DFT results

At the PBE level, Ta2NbCN2 (#44) (-2% biaxial strain in the (001) plane) shows a length of lattice vector a of 5.754 angstrom, a lattice constant b of 9.047 angstrom, a c-axis lattice parameter of 5.301 angstrom, a mass per unit volume of 11.91 g/cm^3, a mean nearest-neighbour distance of 2.086 angstrom and a shortest C nearest-neighbour distance of 2.090 angstrom.
According to PBE, ordered Ge0.125Si0.875C (#156) has a length of lattice vector a of 3.113 angstrom, a c-axis lattice parameter of 20.39 angstrom, a mass per unit volume of 3.546 g/cm^3, a mean nearest-neighbour distance of 1.901 angstrom, a shortest Si nearest-neighbour distance of 1.882 angstrom and a longest Si bond length in the first coordination shell of 1.905 angstrom.
According to LDA, Y6InGaN8 (#12) (+1.6% uniaxial strain along [010]) has a length of lattice vector a of 21.42 angstrom, a lattice constant b of 3.426 angstrom, a c-axis lattice parameter of 5.802 angstrom, a mass per unit volume of 6.494 g/cm^3, a mean nearest-neighbour distance of 2.312 angstrom and a shortest In nearest-neighbour distance of 2.274 angstrom.
At the PBE+D3(BJ) level, W3MoSe6Te2 (Pmm2) (-2% uniaxial strain along [001]) shows a length of lattice vector a of 3.348 angstrom, a lattice constant b of 13.14 angstrom, a c-axis lattice parameter of 5.654 angstrom, a mass per unit volume of 9.191 g/cm^3, a mean nearest-neighbour distance of 2.554 angstrom and a shortest W nearest-neighbour distance of 2.519 angstrom.
At the r2SCAN level, TiMo4Cr3N8 (#156) (-3% biaxial strain in the (0001) plane) shows a length of lattice vector a of 2.723 angstrom, a c-axis lattice parameter of 22.13 angstrom, a mass per unit volume of 8.179 g/cm^3, a mean nearest-neighbour distance of 2.069 angstrom, a shortest Ti nearest-neighbour distance of 2.111 angstrom and a longest Ti bond length in the first coordination shell of 2.120 angstrom.
At the PBEsol level, ordered W0.5Mo0.5O3 (#4) shows a length of lattice vector a of 3.894 angstrom, a lattice constant b of 7.509 angstrom, a c-axis lattice parameter of 7.628 angstrom, a mass per unit volume of 5.595 g/cm^3, a mean nearest-neighbour distance of 1.784 angstrom and a conventional-cell β of 90.04 °.
At the PBE+D3(BJ) level, Ta4SnSe10 (#160) shows a length of lattice vector a of 3.479 angstrom, a c-axis lattice parameter of 94.06 angstrom, a mass per unit volume of 8.249 g/cm^3, a mean nearest-neighbour distance of 2.626 angstrom, a shortest Se nearest-neighbour distance of 2.604 angstrom and a longest Se bond length in the first coordination shell of 2.703 angstrom.
According to PBE, stannite copper manganese tin sulfide has a length of lattice vector a of 5.513 angstrom, a c-axis lattice parameter of 10.89 angstrom, a mass per unit volume of 4.305 g/cm^3, a mean nearest-neighbour distance of 2.350 angstrom, a shortest Cu nearest-neighbour distance of 2.321 angstrom and a longest Cu bond length in the first coordination shell of 2.321 angstrom. Experimentally, Cu2MnSnS4 (I-42m) has a = 5.518, c = 10.807 Å (polycrystal) and a density of 4.343 g/cm³ (tetragonal, X-ray density).
According to r2SCAN, SnGe (P3m1) has a length of lattice vector a of 4.317 angstrom, a c-axis lattice parameter of 14.32 angstrom, a mass per unit volume of 5.497 g/cm^3, a mean nearest-neighbour distance of 2.603 angstrom, a shortest Ge nearest-neighbour distance of 2.490 angstrom and a longest Ge bond length in the first coordination shell of 2.658 angstrom.
According to PBEsol, CSi3O8 (R3m) has a length of lattice vector a of 5.040 angstrom, a c-axis lattice parameter of 24.82 angstrom, a mass per unit volume of 2.047 g/cm^3 and a mean nearest-neighbour distance of 1.500 angstrom.
According to PBE, ordered Sn0.25Si0.25Ge0.5 (#160) (+0.8% uniaxial strain along [0001]) has a length of lattice vector a of 4.167 angstrom, a c-axis lattice parameter of 20.70 angstrom, a mass per unit volume of 4.675 g/cm^3, a mean nearest-neighbour distance of 2.496 angstrom, a shortest Ge nearest-neighbour distance of 2.424 angstrom and a longest Ge bond length in the first coordination shell of 2.702 angstrom.
At the r2SCAN level, Hf2NbO6 (#164) (-1.5% biaxial strain in the (0001) plane) shows a length of lattice vector a of 3.483 angstrom, a c-axis lattice parameter of 8.913 angstrom, a mass per unit volume of 9.678 g/cm^3, a mean nearest-neighbour distance of 2.150 angstrom, a shortest O nearest-neighbour distance of 2.145 angstrom and a longest O bond length in the first coordination shell of 2.505 angstrom.
At the PBE level, Ga2AlN3 (#156) (at 6 GPa) shows a length of lattice vector a of 3.155 angstrom, a c-axis lattice parameter of 15.35 angstrom, a mass per unit volume of 5.229 g/cm^3, a mean nearest-neighbour distance of 1.916 angstrom, a shortest Ga nearest-neighbour distance of 1.933 angstrom and a longest Ga bond length in the first coordination shell of 1.963 angstrom.
According to PBEsol, ordered CdS0.5Te0.5 (#156) (+4.5% biaxial strain in the (0001) plane) has a length of lattice vector a of 4.533 angstrom, a c-axis lattice parameter of 6.857 angstrom, a mass per unit volume of 5.233 g/cm^3, a mean nearest-neighbour distance of 2.630 angstrom, a shortest Cd nearest-neighbour distance of 2.528 angstrom and a longest Cd bond length in the first coordination shell of 2.818 angstrom.
According to PBEsol, ordered CoGe0.4Si0.6 (#12) (+0.75% biaxial strain in the (001) plane) has a length of lattice vector a of 12.83 angstrom, a lattice constant b of 3.887 angstrom, a c-axis lattice parameter of 4.777 angstrom, a mass per unit volume of 7.812 g/cm^3, a mean nearest-neighbour distance of 2.343 angstrom and a shortest Ge nearest-neighbour distance of 2.322 angstrom.
At the PBE level, TaTi3Si2Ge2 (#47) (-1.5% biaxial strain in the (100) plane) shows a length of lattice vector a of 3.707 angstrom, a lattice constant b of 4.510 angstrom, a c-axis lattice parameter of 7.427 angstrom, a mass per unit volume of 7.034 g/cm^3, a mean nearest-neighbour distance of 2.615 angstrom and a shortest Ta nearest-neighbour distance of 2.656 angstrom.
According to PBEsol, In2Ga3AlN6 (Cm) has a length of lattice vector a of 12.06 angstrom, a lattice constant b of 3.274 angstrom, a c-axis lattice parameter of 7.859 angstrom, a mass per unit volume of 6.093 g/cm^3, a mean nearest-neighbour distance of 1.959 angstrom and a conventional-cell β of 105.1 °.
At the PBE level, Er2Fe3Ge5 (#72) shows a length of lattice vector a of 9.528 angstrom, a lattice constant b of 12.08 angstrom and a c-axis lattice parameter of 5.582 angstrom.
According to PBE, ScGa3Al2N6 (#8) (+1.5% uniaxial strain along [100]) has a length of lattice vector a of 11.99 angstrom, a lattice constant b of 3.225 angstrom, a c-axis lattice parameter of 7.653 angstrom, a mass per unit volume of 4.550 g/cm^3, a mean nearest-neighbour distance of 1.943 angstrom and a shortest Ga nearest-neighbour distance of 1.953 angstrom.
According to r2SCAN, ZrSi2O6 (C222) has a length of lattice vector a of 5.165 angstrom, a lattice constant b of 9.915 angstrom, a c-axis lattice parameter of 5.999 angstrom, a mass per unit volume of 2.631 g/cm^3, a mean nearest-neighbour distance of 1.653 angstrom and a shortest Zr nearest-neighbour distance of 1.953 angstrom.
At the PBE level, In2PAs (R3m) shows a length of lattice vector a of 4.294 angstrom, a c-axis lattice parameter of 21.05 angstrom, a mass per unit volume of 4.973 g/cm^3 and a mean nearest-neighbour distance of 2.607 angstrom.
At the PBE level, SnSiGe (Cm) (+0.8% biaxial strain in the (100) plane) shows a length of lattice vector a of 13.87 angstrom, a lattice constant b of 4.239 angstrom, a c-axis lattice parameter of 6.020 angstrom, a mass per unit volume of 4.558 g/cm^3, a mean nearest-neighbour distance of 2.505 angstrom and a shortest Ge nearest-neighbour distance of 2.433 angstrom.
According to PBE+U, Gd2Ru2RhAl9 (#63) has a length of lattice vector a of 13.03 angstrom, a lattice constant b of 7.614 angstrom and a c-axis lattice parameter of 9.666 angstrom.
According to PBEsol, InGa4YN6 (#156) (-1% biaxial strain in the (0001) plane) has a length of lattice vector a of 3.292 angstrom, a c-axis lattice parameter of 16.45 angstrom, a mass per unit volume of 6.097 g/cm^3, a mean nearest-neighbour distance of 1.976 angstrom, a shortest Ga nearest-neighbour distance of 1.923 angstrom and a longest Ga bond length in the first coordination shell of 2.001 angstrom.